KInS2 (C2/c): theory against experiment

Volume: calculated: BLYP 31.2 Å³/atom; r2SCAN+rVV10 27.72 Å³/atom; vdW-DF3-opt2 27.81 Å³/atom; revPBE 30.92 Å³/atom; AM05 28.56 Å³/atom; PBE0 28.62 Å³/atom; r2SCAN+D3 27.7 Å³/atom; PBE 29.32 Å³/atom; r²SCAN 28.4 Å³/atom; revTPSS 28.75 Å³/atom; vdW-DF2 30.21 Å³/atom; LDA 26.27 Å³/atom; PBEsol 27.74 Å³/atom; HSE06 28.7 Å³/atom | measured: 27.91 Å³/atom (diffraction)